Calculated properties

Q: What does PBEsol give for orthorhombic Pd5Ta [Cmmm]?
A: The volume is 14.9 Å³ per atom.

Q: What does HSE06 give for orthorhombic Ti2Mg2SrO7 [Imm2] (pressurized to 12 GPa)?
A: The volume is 10.3 Å³ per atom.

Task: estimate the vdW-DF-C09 result for orthorhombic GaIn3P2Sb2 [Pmm2].
Answer: volume 28.9 Å³ per atom

Task: estimate the r2SCAN result for ZrCu3NiGa [R3m].
Answer: volume 13.4 Å³ per atom

Q: What does r2SCAN give for trigonal NbTaBaF6 [P312]?
A: The volume is 15.0 Å³ per atom.

Q: What does r2SCAN give for cubic PbRhZrLi [F-43m]?
A: The volume is 17.4 Å³ per atom.

Task: estimate the vdW-DF3-opt2 result for β-Mg2Si (+1% uniaxial deformation along [111]).
Answer: volume 21.3 Å³ per atom
As measured, unstrained Mg2Si (Fm-3m) has a volume of 21.34 Å³/atom (diffraction).

Task: estimate the r2SCAN+rVV10 result for CoIrNi2Cu8 [I4/mmm].
Answer: volume 11.4 Å³ per atom